Simulation summary

Compound & Space group & Case & Method & Remark & Result & experiment \\
\hline
ordered Cd$_{0.8}$Hg$_{0.2}$O & C2/m, #12 & (1 0 0) surface, 4.8-Å-thick slab & r²SCAN & - & mean distance to the nearest neighbour 2.079 Å; distance between the film's outermost nuclei 4.089 Å; shortest distance between two atoms 2.008 Å & - \\
Ir$_2$Yb & Fd$\bar{3}$m, #227 & - & r²SCAN & doubtful: two programs disagree under PBEsol & volume 17.4 Å³ per atom & volume = 17.42 Å³/atom (diffraction) \\